Simulation summary

r²SCAN0 run on calcite-type AlBO3 in R-3c, rhombohedral finished: average volume per atom = 7.8 Å3/atom; vs experiment: volume = 7.91 Å³/atom (diffraction)
r2SCAN meta-GGA run on CaNi4Si2 in I4/mcm, tetragonal finished: bulk modulus B0 = 155 GPa
DFT (PBE) run on Na4SnS4 in P-421c, tetragonal finished: average volume per atom = 24.6 Å3/atom
r²SCAN+rVV10 run on Y2HgSe4 in Fd-3m, cubic finished: ΔHf = -1.61 eV atom⁻¹
r2SCAN meta-GGA run on VCoAs in Pnma, orthorhombic finished: average volume per atom = 12.9 Å3/atom
r2SCAN meta-GGA run on CaPtPb in P4/nmm, tetragonal finished: magnetic moment per atom = 0.00 μB/atom
r²SCANh run on cubic Ca2Sn in Fm-3m, cubic finished: average volume per atom = 35.8 Å3/atom
r²SCAN+U run on CoI2 in I-4, tetragonal finished: D_calc = 3.03 g/cm^3; vs experiment: CoI2 (α, P-3m1): density = 5.68 g/cm³
r2SCAN meta-GGA run on KGaMo2O8 in P-3m1, trigonal finished: D_calc = 3.66 g/cm^3, cohesive energy (E_coh) = 5.31 eV atom⁻¹
HSE06 hybrid DFT run on LiCrTe2 in P-3m1, trigonal finished: calculated E_gap = 0.79 eV
r2SCAN meta-GGA run on CaV4O5 in I4/m, tetragonal finished: maximum local magnetic moment = 2.10 μ_B, saturation magnetization = 0.00 T, E(lowest non-FM order) − E(FM) = -304 meV per magnetic atom
r2SCAN meta-GGA run on OsB in P-6m2, hexagonal, non-spin-polarized finished: bulk modulus B0 = 374 GPa; vs experiment: OsB (P-6m2): bulk modulus = 431 GPa (powder)
r²SCAN+rVV10 run on CuHgPS4 in Pc, monoclinic finished: ΔHf = -0.31 eV atom⁻¹
r²SCAN+U run on O'3-NaNiO2 in C2/m finished: maximum local magnetic moment = 0.99 μ_B, saturation magnetization = 0.00 T, E(lowest non-FM order) − E(FM) = -4 meV per magnetic atom; vs experiment: ordered moment = 1 μB (monoclinic Jahn-Teller distorted layered structure, powder, for Ni, neutron diffraction)
r²SCAN+rVV10 run on Ag2TcBr6 in R-3, rhombohedral finished: calculated lowest direct bandgap = 1.28 eV
DFT (PBE) run on WMn in Pm-3m, cubic finished: D_calc = 14.63 g/cm^3, formation energy with respect to competing phases = 193 meV atom⁻¹, cohesive energy (E_coh) = 6.01 eV atom⁻¹, electronic density of states at the Fermi level N(EF) = 1.24 per eV per atom
r²SCAN+rVV10 run on SrV2O6 in I4/mmm, tetragonal finished: average volume per atom = 12.8 Å3/atom; vs experiment: SrV2O6 (Pnma): volume = 12.49 Å³/atom (diffraction)
r²SCAN+rVV10 run on Hf2As4O13F2 in C2, monoclinic finished: calculated lowest direct bandgap = 5.08 eV
DFT (PBE) run on CrSeI in F-43m, cubic finished: calculated E_gap = 0.68 eV
r2SCAN meta-GGA run on ordered Sr0.5Ca0.5F2 in P21/m, monoclinic finished: D_calc = 4.17 g/cm^3, formation energy with respect to competing phases = 42 meV atom⁻¹, cohesive energy (E_coh) = 5.43 eV atom⁻¹
r2SCAN meta-GGA run on CeNi5Si3 in Cmcm, orthorhombic (remark: the magnetic order is undecided) finished: magnetic moment per atom = 0.00 μB/atom
r²SCAN+rVV10 run on Sr2AgO2Br in R-3m, rhombohedral finished: ΔHf = -2.20 eV atom⁻¹
r2SCAN meta-GGA run on Ca2MnOsO6 in P21/c finished: maximum local magnetic moment = 3.13 μ_B, saturation magnetization = 0.00 T, E(lowest non-FM order) − E(FM) = -80 meV per magnetic atom
r²SCAN+rVV10 run on 2M-WS2 finished: D_calc = 7.49 g/cm^3, formation energy with respect to competing phases = 176 meV atom⁻¹, cohesive energy (E_coh) = 5.59 eV atom⁻¹, electronic density of states at the Fermi level N(EF) = 0.32 per eV per atom; vs experiment: WS2 (P63/mmc): cohesive energy = 5.71 eV per atom (heats of formation); WS2 (tungstenite, hexagonal, P63/mmc): density = 7.5 g/cm³ (283 K)